Calculated properties

compound, symmetry, case, functional, remark, result, measured
InAl2GaSe6, Cm, -, HSE06@PBE, -, calculated lowest direct band-gap energy E_dir 1.079 eV, -
ordered W0.75Mo0.25, P2/m, uniaxially strained by -1.5% along [100], EAM (force field), -, atomic volume 15.8 Å³/atom, -
YN (yttrium(III) nitride), Fm-3m, with the lattice vectors of LuN, rev-vdW-DF2, -, density of electronic states g(E) within roughly 0.2 eV on either side of the Fermi level 0.027 states/eV per atom, -
InAlGa2O6, Cm, uniaxially strained by +1.2% along [100], DFT (PBEsol), -, energy relative to the unstrained structure 0.304 meV per atom; uniaxial stress σ (positive in tension) 0.713 GPa, -
LaTaO4 (lanthanum orthotantalate), P-4m2, -, DFT (PBE), -, atomic volume 12.8 Å³/atom, LaTaO4 (Cmc21): volume = 13.61 Å³/atom (diffraction)
SnGe2SiO8, C2/m, -, rigid-ion Morse (force field), -, bulk modulus B 267 GPa, -
NiO (nickelous oxide), -, "2D form, with the lattice vectors of SnO", DFT (LDA), -, density of electronic states g(E) within roughly 0.4 eV on either side of the Fermi level 1.202 states/eV per atom; highest spin moment of any atom 0.001 μB, -
Pb3Si3N8, P-6, -, LAK, doubtful, hole eff. mass (directional harmonic avg.) 1.534 m_0, -
BaFe2ZrO6, P4/mmm, -, DFT (r2SCAN), -, atomic volume 11.4 Å³/atom, -
MgSnS2, P4/mmm, -, DFT (PBE), without LO-TO splitting, top zone-centre optical mode 168 cm^-1, -
ZrGe2SiO8, C2/m, -, HSE06@PBE, -, calculated lowest direct band-gap energy E_dir 4.137 eV, -
HfNbO4, P-4m2, uniaxially strained by -4.5% along [100], DFT (PBEsol), -, calculated electronic band gap 0.00 eV, -
Ta2O5 (ditantalum pentoxide), Cmmm, +0.5% (100) biaxial strain, r2SCAN+rVV10, doubtful, electron band mass 0.43 m_0, -
PbSb2O6-type SrSb2O6, P-31m, -1.2% biaxial strain in the (0001) plane, DFT (PBE), -, lowest ω_opt(Γ) (< 0 if imaginary) 118.9 cm^-1; ⟨ε∞⟩ 3.413; static refractive index n(0) averaged over directions 1.847; birefringence Δn (ne − no) -0.176, -
Ag2GaAlS4, Ama2, -, SevenNet-l3i5+D3(BJ) (machine-learned potential), -, maximum phonon frequency at Γ (simulation cell) 437.8 cm^-1; energy difference ΔE with respect to the I-4 ordered configuration 90.42 meV per atom, -
ZrRuN2, R-3m, uniaxially strained by -1.5% along [11-20], LDA (VWN), -, calculated electronic band gap 0.28 eV, -
GaAlP2, Cm, Cm order with 56% unlike pairs, DFT (r2SCAN), -, D_calc 3.233 g/cm³; average nearest-neighbour interatomic distance 2.362 angstrom; unit-cell parameter a 14.33 angstrom; lattice constant b 3.852 angstrom; cell length c 9.205 angstrom; conventional-cell β 105.8 °, -
TaW2, Fmmm, +1.5% (001) biaxial strain, DFT (PBEsol), without LO-TO splitting, top zone-centre optical mode 196 cm^-1, -
Sr2GaTaO6 (strontium gallium tantalate), I4/m, uniaxially strained by -2% along [001], HSE06@PBE, -, calculated lowest direct band-gap energy E_dir 6.036 eV, -
dhcp Al, P63/mmc, +3% biaxial strain in the (0001) plane, PBE+D3(BJ), -, atomic volume 16.4 Å³/atom, unstrained Al (Fm-3m): volume = 16.60 Å³/atom (diffraction)
marcasite-type RuSb2, Pnnm, "+1.5% biaxial strain in the (100) plane, other dimensions held", DFT (PBE), -, lowest ω_opt(Γ) (< 0 if imaginary) 84.97 cm^-1, -
K5AuAs2, P63/mmc, +1.6% biaxial strain in the (10-10) plane, DFT (PBEsol), -, energy relative to the unstrained structure 1.997 meV per atom; average in-plane stress (tensile positive) 0.606 GPa, -
SiO2 (silicon(IV) oxide), C2, -2% (001) biaxial strain, Tersoff (force field), -, energy relative to the unstrained structure 4.289 meV per atom; average in-plane stress (tensile positive) -1.808 GPa, -
NbSe2Br2, C2/m, -, DFT (LDA), -, calculated lowest direct band-gap energy E_dir 0.627 eV, -